DFT results

At the r2SCAN+D3(BJ) level, trigonal lithium monosilicide (P3m1) shows a V/N of 16.9 Å3/atom. When LiSi (I41/a) is measured, the volume is 15.70 Å³/atom (293 K, diffraction).

According to DFT (PBEsol), tetragonal Al1 In3 P4 (I-42m) (-0.8% biaxial strain in the (100) plane) has a V/N of 23.8 Å3/atom.

At the DFT (r2SCAN) level, BC8 silicon (+0.5% biaxial strain in the (110) plane) shows a V/N of 18.5 Å3/atom. As measured, unstrained Si (Ia-3) has a volume of 18.26 Å³/atom (diffraction).

According to rev-vdW-DF2, orthorhombic Al4 Ir1 Pd2 (Cmmm) has a V/N of 15.4 Å3/atom.

At the DFT (r2SCAN) level, cubic As1 K1 Na1 Rb1 (F-43m) shows a V/N of 29.9 Å3/atom.

At the hybrid DFT (HSE06) level, triclinic O1 P1 Sc1 Se2 Te1 (P1) shows a V/N of 26.5 Å3/atom.

According to DFT (r2SCAN), rhombohedral Cu1 Hg1 S1 Te1 (R3m) has a V/N of 24.9 Å3/atom.

At the DFT (PBEsol) level, tetragonal Cu1 Pt1 Rh2 (I4/mmm) shows a V/N of 13.4 Å3/atom.

At the DFT (PBEsol) level, orthorhombic Ba1 Ge6 Pt2 Sr1 (Amm2) (-1% uniaxial strain along [001]) shows a V/N of 20.6 Å3/atom.

According to hybrid DFT (HSE06), TaPt2 (Immm) (at 3 GPa) has a V/N of 15.5 Å3/atom. In experiments on TaPt2 (Cmcm) at ambient pressure, the volume is 15.90 Å³/atom (diffraction).

According to MACE-MPA-0 (machine-learned potential), tetragonal Cu1 In1 S4 Si1 (I-4) has a V/N of 22.3 Å3/atom.

According to PET-MAD-S 1.6 (machine-learned potential), Bi2O2Te (I4/mmm) has a V/N of 20.3 Å3/atom.

At the DFT (r2SCAN) level, orthorhombic As1 Cu1 S2 (Pnma) shows a V/N of 19.5 Å3/atom.

At the SevenNet-0 (machine-learned potential) level, hexagonal dihafnium selenide (P63/mmc) shows a V/N of 21.1 Å3/atom.

According to r2SCAN-L, orthorhombic Pb3 Se4 (Pbam) has a V/N of 30.5 Å3/atom.

At the AM05 level, orthorhombic Br2 Cl2 Ge1 Na2 (Cmmm) shows a V/N of 27.7 Å3/atom.

At the PBE0+SOC level, rhombohedral Mg2 S2 Te3 Zn3 (R3m) shows a V/N of 26.7 Å3/atom.

At the DFT-LDA level, Ca3MgSe4 (Pm-3m) shows a V/N of 23.5 Å3/atom.

At the PET-OMat-S (machine-learned potential) level, trigonal C6 Nb5 V1 (P-3m1) shows a V/N of 11.0 Å3/atom.

According to MACE-MPA-0+D3(BJ) (machine-learned potential), CaSiGeO5 (C2/c) has a V/N of 11.0 Å3/atom.

At the rev-vdW-DF2 level, monoclinic Al1 Br1 S1 (C2/m) shows a V/N of 25.7 Å3/atom.

According to DFT-LDA, tetragonal Ni2 Si2 Yb1 (I4/mmm) (+1.5% biaxial strain in the (100) plane) has a V/N of 14.5 Å3/atom.

At the MS2 level, cubic Al1 Mo2 W1 (Fm-3m) shows a V/N of 15.2 Å3/atom.

According to PET-OMAD-S (machine-learned potential), tetragonal Ag1 Cu1 S4 Sn1 Zn1 (I-4) has a V/N of 20.8 Å3/atom.